{"compound": "B19 PdTi", "space_group": "Pmma, orthorhombic", "method": "RPBE", "magnetic moment [μB per atom]": 0.00}
{"compound": "L21 SnNiCu2", "method": "vdW-DF-cx", "magnetic moment [μB per atom]": 0.00}
{"compound": "spinel Cr2MnS4", "space_group": "Fd-3m, cubic", "method": "BLYP", "magnetic moment [μB per atom]": 0.14, "experimental value": "saturation moment per atom = 0.1757 μB (single crystal, 1.8 K, SQUID magnetometry)"}
{"compound": "iseite (Mo3Mn2O8)", "method": "PBE+D3", "remark": "D3 may have made this false", "magnetic moment [μB per atom]": 0.00}